DFT results

zircon-type NbBO<sub>4</sub>(101), terminated by BO over O, from the bulk band edges by r2SCAN => ionization potential (IP) 7.31 eV
defect-spinel aluminum sulfide(001), terminated by 2 S over 2 Al, from the bulk band edges by HSE06 => ionization potential (IP) 6.53 eV
GaSrGeH(10-10) [P3m1], terminated by GaH over Ge, from the bulk band edges by HSE06 => ionization potential (IP) 5.21 eV
Co3Sb4O6F6 [R3], (02-21) surface, ending in half a plane of O2F2 over 2 Sb, from the bulk band edges by r2SCAN+U => ionization potential (IP) 6.32 eV
Bi<sub>4</sub>PbTe<sub>7</sub>(0001) [P-3m1], terminated by Te over Bi, Te and Pb, from the bulk band edges by HSE06 => ionization potential (IP) 5.28 eV
CaGa<sub>2</sub>O<sub>4</sub> (calcium gallate) [Pna2<sub>1</sub>], (100) face, terminated by O (out of 3 O) over 2 O (out of 3 O) and CaO, from the bulk band edges by HSE06 => ionization potential (IP) 7.73 eV
Y<sub>2</sub>CaTe<sub>2</sub>Se<sub>2</sub>(111) [P2/m], terminated by Se over CaY<sub>2</sub>Te<sub>2</sub>, from the bulk band edges by HSE06 => ionization potential (IP) 5.39 eV
CdMg<sub>2</sub>O<sub>3</sub>(010) [Cc], terminated by MgCdO over O, from the bulk band edges by r2SCAN => ionization potential (IP) 5.92 eV
diamond cubic silicon(111), terminated by Si over Si, from the bulk band edges by r2SCAN => ionization potential (IP) 5.07 eV; vs experiment: ionisation energy 5.15 eV ((111) face, photoelectric threshold under flat-band conditions)
Mn<sub>2</sub>CaSr<sub>3</sub>O<sub>8</sub>(110) [P4mm], terminated by half a plane of O over Sr<sub>3</sub>CaMn<sub>2</sub>O<sub>4</sub>, from the bulk band edges by HSE06 => ionization potential (IP) 6.62 eV
V<sub>2</sub>Mn<sub>2</sub>CsO<sub>7</sub>Cl(001) [Pma2], terminated by Cs over 2 O, from the bulk band edges by r2SCAN+U => ionization potential (IP) 3.45 eV
Cs3Zr7BCl20 [R-3c], (10-11) surface, ending in Cl over 2 Cl (out of ZrCl3), ZrCl2 (out of ZrCl4), ZrCl2 (out of ZrCl3) and Cl, from the bulk band edges by r2SCAN+rVV10 => ionization potential (IP) 5.35 eV
Sb<sub>3</sub>O<sub>4</sub>Cl(110) [P2/c], terminated by Sb over O, from the bulk band edges by r2SCAN => ionization potential (IP) 5.88 eV
GdCsS<sub>2</sub>(10-11) [R-3m], terminated by half a plane of Cs over S, from the bulk band edges by HSE06 => ionization potential (IP) 4.61 eV
Hf<sub>3</sub>Y<sub>4</sub>O<sub>12</sub>(01-1) [P-1], terminated by O over O, O, O and O, from the bulk band edges by HSE06 => ionization potential (IP) 7.23 eV
Be<sub>2</sub>ZnSe<sub>3</sub>(33-1) [Cc], terminated by Se over ZnBe<sub>2</sub>Se<sub>2</sub>, from the bulk band edges by HSE06 => ionization potential (IP) 6.40 eV
CsP<sub>7</sub>(100) [Pbcm], terminated by P over 2 P, from the bulk band edges by HSE06 => ionization potential (IP) 4.50 eV
RuMgLa<sub>2</sub>O<sub>6</sub>(10-11) [R-3], terminated by Mg over O, from the bulk band edges by r2SCAN => ionization potential (IP) 2.04 eV
InGa3N4 [Cm], (010) surface, ending in InGa3N4 over InGa3N4, from the bulk band edges by r2SCAN => ionization potential (IP) 5.57 eV
LaSeCl(001) [Pnma], terminated by Cl over La, from the bulk band edges by r2SCAN+rVV10 => ionization potential (IP) 5.44 eV
rhombohedral barium cyanamide(10-10), terminated by N over Ba, from the bulk band edges by HSE06 => ionization potential (IP) 4.75 eV
Ca4PdO6 [R-3c], (10-11) surface, ending in O over 2 Ca, from the bulk band edges by HSE06 => ionization potential (IP) 4.91 eV
Y(SO<sub>4</sub>)(OH) (yttrium hydroxysulfate) [P2<sub>1</sub>/c], (100) face, terminated by OH over O and O, from the bulk band edges by r2SCAN => ionization potential (IP) 7.87 eV
wurtzite aluminum antimonide(11-20) [P6<sub>3</sub>mc], terminated by AlSb over AlSb, from the bulk band edges by r2SCAN+rVV10 => ionization potential (IP) 4.90 eV; vs experiment: AlSb (F-43m): ionisation energy 5.2 eV
Pb<sub>4</sub>Zr<sub>3</sub>TiO<sub>12</sub> (PZT 75/25) [Cm], (010) face, terminated by half a plane of Pb<sub>2</sub>Zr<sub>2</sub>O<sub>2</sub> over O, from the bulk band edges by HSE06 => ionization potential (IP) 5.50 eV
Al<sub>4</sub>GaSb<sub>5</sub>(010) [Imm2], terminated by AlSb over AlSb, AlSb and AlSb, from the bulk band edges by HSE06 => ionization potential (IP) 5.11 eV
SrRuO<sub>3</sub> (SRO) [Cm], (110) face, terminated by Sr over O and 2 O, from the bulk band edges by r2SCAN => ionization potential (IP) 3.75 eV
Ag<sub>5</sub>SiO<sub>4</sub>(100) [Pnnm], terminated by 2 Ag over Ag<sub>2</sub>O, from the bulk band edges by r2SCAN => ionization potential (IP) 5.39 eV
MgTi<sub>2</sub>O<sub>10</sub>P<sub>2</sub>(001) [P2<sub>1</sub>/c], terminated by Ti over 2 O, from the bulk band edges by r2SCAN => ionization potential (IP) 7.17 eV
Sn(SeO<sub>3</sub>)<sub>2</sub> (tin(IV) selenite) [P2<sub>1</sub>/c], (001) face, terminated by SeO over O and O, from the bulk band edges by HSE06 => ionization potential (IP) 8.05 eV
VGaInF<sub>6</sub>(11-20) [P312], terminated by F over F, F and InGaV, from the bulk band edges by r2SCAN+U => ionization potential (IP) 4.72 eV
keutschite (Cu<sub>2</sub>AgAsS<sub>4</sub>), (110) face, terminated by AgAsS<sub>2</sub> over S, from the bulk band edges by r2SCAN => ionization potential (IP) 5.70 eV